Simulation summary

Q: What does harmonic phonons (r²SCAN+U, with PBEsol+U's Born charges) give for ZnNiSi2O6 in C2/c?
A: The minimum Γ-point optical phonon frequency using r2SCAN with a Hubbard U correction (imaginary modes negative) is 112 1/cm, the max. phonon frequency at q = 0 (r2SCAN+U, without NAC) is 1066 1/cm, the lowest vibrational frequency among modes that double the unit cell (r2SCAN with Hubbard U, negative for an unstable mode) is 40 1/cm, the imaginary soft-mode frequency from r2SCAN with a Hubbard U correction (most negative value, 0 if none) is 0 1/cm, the maximum phonon frequency (r2SCAN+U) is 1120 1/cm and the ⟨ωph⟩ (r2SCAN+U) is 471 1/cm.

Q: What does harmonic phonons (r²SCAN+U, with PBEsol+U's Born charges) give for GdVO4 in I41/amd?
A: The minimum Γ-point optical phonon frequency using r2SCAN with a Hubbard U correction (imaginary modes negative) is 88 1/cm, the max. phonon frequency at q = 0 (r2SCAN+U, without NAC) is 904 1/cm, the lowest vibrational frequency among modes that double the unit cell (r2SCAN with Hubbard U, negative for an unstable mode) is 47 1/cm, the imaginary soft-mode frequency from r2SCAN with a Hubbard U correction (most negative value, 0 if none) is 0 1/cm, the maximum phonon frequency (r2SCAN+U) is 957 1/cm and the ⟨ωph⟩ (r2SCAN+U) is 378 1/cm.
In the lab, it shows a highest zone-centre phonon of 884 cm⁻¹ (Raman).